Calculated properties

* orthorhombic TaPt (#51), -2% [001] uniaxial strain: DFT (PBEsol) (remark: without LO-TO splitting) maximum zone-center phonon frequency (no LO-TO splitting) 181 1/cm
* monoclinic K$_{5}$AuI$_{4}$ (#12): r2SCAN+rVV10 enthalpy of formation -1.54 eV/atom
* trigonal Ru$_{2}$CuAl$_{3}$ (#156): optB88-vdW atomic volume 14.5 A^3/atom
* K$_2$RbP (Fm$\bar{3}$m): r2SCAN meta-GGA (remark: doubtful) hole effective mass (harmonic mean over directions) 1.165 m₀
* L12 TiPd$_{3}$ (#221): r2SCAN+rVV10 electronic density of states near the Fermi level (within about 0.4 eV) 0.798 states/eV per atom
* orthorhombic HfCoCuAl (#25): PBEsol+DMFT (remark: doubtful: differences from other cells or methods may come from unequal k-meshes, smearings or other settings) quasi-particle mass in units of the bare band mass 1.281
* cubic HfFe$_{4}$Au (#216): HSE06 hybrid DFT calculated band gap 0.00 eV
* B2 RuAl (Pm-3m): DFT (PBEsol) electronic density of states near the Fermi level (within about 0.4 eV) 0.763 states/eV per atom, Hill-averaged shear modulus G$_{H}$ 116.2 GPa, E$_{Hill}$ 296.6 GPa, C11 342.6 GPa, C12 159.9 GPa, C44 136.6 GPa; vs measured: shear modulus = 106 GPa (polycrystal, experimental column of Table 8), Young's modulus = 271 GPa (polycrystal, experimental column of Table 8)
* Si3GeO8 (Cc): DFT (PBEsol) atomic volume 12.0 A^3/atom
* solid hydrogen peroxide (HO) (#92), pressurized to 4 GPa: DD-RSH-CAM calculated minimum direct band gap 10.99 eV
* orthorhombic HfZn$_{5}$ (#65): HSE06 hybrid DFT electronic density of states near the Fermi level (within about 0.2 eV) 0.288 states/eV per atom
* hexagonal Mg$_{6}$InSn (#187): DFT (PBEsol) enthalpy of formation -0.12 eV/atom